Computed values

We ran r²SCAN+rVV10 on Heusler Ni2ZrGa and found that its total magnetic moment per atom is 0.00 μB per atom. When YZr3Ir2 in Pmc21 is calculated with r2SCAN, the mass density is 9.67 g cm⁻³, the decomposition energy ΔEd (compound minus competing phases) is 19 meV/atom, the crystal binding energy relative to isolated atoms is 6.68 eV atom⁻¹ and the electronic density of states at the Fermi level N(EF) is 0.85 per eV per atom. We ran r²SCAN+rVV10 on Cu1 Ge1 Li2 in F-43m and found that its total magnetic moment per atom is 0.00 μB per atom. We ran r2SCAN on Mn3 Pd7 in C2/m and found that its cell volume per atom is 14.9 Å3/atom. In the lab, AgGaSe2 (I-42d) shows a band gap of 1.83 eV (polycrystal, 10 K, photoluminescence) and a band gap of 1.8 eV (chalcopyrite, 298 K). We ran QSGW with the vertex on chalcopyrite AgGaSe2 in I-42d and found that its QP energy gap at the vertex-corrected QSGW level is 1.79 eV and its smallest direct gap in vertex-corrected quasiparticle self-consistent GW is 1.79 eV. When the (112) surface of Hf3Pd3Al2 in Cmcm is calculated with r2SCAN, the surface formation energy is 1.72 J/m^2. We ran r2SCAN on Ti6InBi in Pm-3 and found that its largest site-resolved magnetic moment is 0.81 μB, its magnetisation μ0M is 0.54 T, its unsigned degree of spin polarisation at EF is 6 % and its magnetic energy difference ΔE = E_other − EFM (lowest-energy other order) is 15 meV per magnetic atom. When the (310) surface of B2 Ti3 in P4/mbm is calculated with PBEsol, the surface formation energy is 2.87 J/m^2. We ran r2SCAN on the (001) surface of As4 Cd2 Ge1 in Pnma and found that its surface formation energy is 0.35 J/m^2. When In(OH)3 (indium trihydroxide) in R-3 is calculated with the study of doping limits (r²SCAN, against HSE06's band edges), the E_pin(p-type) − E_VBM is 1.81 eV. We ran r²SCAN+rVV10, without spin-orbit coupling, at 300 K on RbNd2AgS4 in Cmcm and found that its electron density-of-states effective mass is 1.18 m₀ and its hole density-of-states effective mass is 1.09 m₀. We ran HSE06 on Al1 O6 Sc3 in R3 and found that its calculated Eg is 6.23 eV. When the (100) surface of Cu5Au6 in Immm is calculated with r2SCAN, the surface formation energy is 1.17 J/m^2. When N1 Nb1 Zr1 in P4/nmm is calculated with r2SCAN, the mass density is 7.58 g cm⁻³, the decomposition energy ΔEd (compound minus competing phases) is 42 meV/atom, the crystal binding energy relative to isolated atoms is 6.90 eV atom⁻¹ and the electronic density of states at the Fermi level N(EF) is 0.46 per eV per atom. When Sb1 Ta1 Ti1 in I4/mmm is calculated with r2SCAN, the mass density is 9.93 g cm⁻³, the decomposition energy ΔEd (compound minus competing phases) is 5 meV/atom, the crystal binding energy relative to isolated atoms is 5.46 eV atom⁻¹ and the electronic density of states at the Fermi level N(EF) is 0.54 per eV per atom. Experimentally, V (Im-3m) has a cohesive energy of 5.28 eV per atom (heat of sublimation). Experimentally, V (bcc, Im-3m) has a density of 6.09 g/cm³ (293 K). When V (vanadium metal) in Pm-3n (ISPIN = 1) is calculated with r²SCAN+rVV10, the mass density is 6.30 g cm⁻³, the crystal binding energy relative to isolated atoms is 4.89 eV atom⁻¹ and the electronic density of states at the Fermi level N(EF) is 0.845 per eV per atom. When Ga1 In1 S3 in Cmc21 is calculated with optB86b-vdW, the total magnetic moment per atom is 0.00 μB per atom. When Cl1 Cu1 Hg1 Se1 in Pbam is calculated with r2SCAN, the formation energy is -0.47 eV atom⁻¹. We ran r2SCAN on DyZnAl in P63/mmc (remark: 4f moments left out) and found that its total magnetic moment per atom is 0.00 μB per atom. We ran the study of a defect (r²SCAN, against HSE06's band edges) on Cl in an interstitial position (Cl(i)) in In2 Mg1 N2 in R-3m and found that its defect formation energy E_f (EF at midgap, most favorable chemical potentials) is 2.94 eV and its interstitial E_f at EF = Eg/2 (elemental chemical potential) is 0.39 eV. We ran r2SCAN on the (10-12) surface of Cu1 Sc1 Sn1 in P63mc and found that its surface formation energy is 1.34 J/m^2. When Cu1 Ga1 Mg2 S4 in I-42m is calculated with r2SCAN, the electron density-of-states effective mass is 0.25 m₀, the hole density-of-states effective mass is 4.40 m₀, the minimum energy separation to the next conduction band for states near the CBM is 0.66 eV, the electron effective mass in the lightest direction is 0.25 m₀, the electron effective mass in the heaviest direction is 0.28 m₀ and the abs(Ec↑ − Ec↓) is 0.00 eV. When Cd1 Cs1 Pr1 Te3 in Cmcm is calculated with HSE06+D3 (remark: 4f moments left out), the total magnetic moment per atom is 0.00 μB per atom. When O72 Sr11 V24 Zn1 in Pm is calculated with r2SCAN, the total magnetic moment per atom is 0.00 μB per atom.